At the PBEsol level, alpha-Si3N4 in P31c shows a calculated minimum vertical band gap of 4.604 eV. In experiments on it, the optical gap is 5.6 eV (powder, diffuse reflectance edge).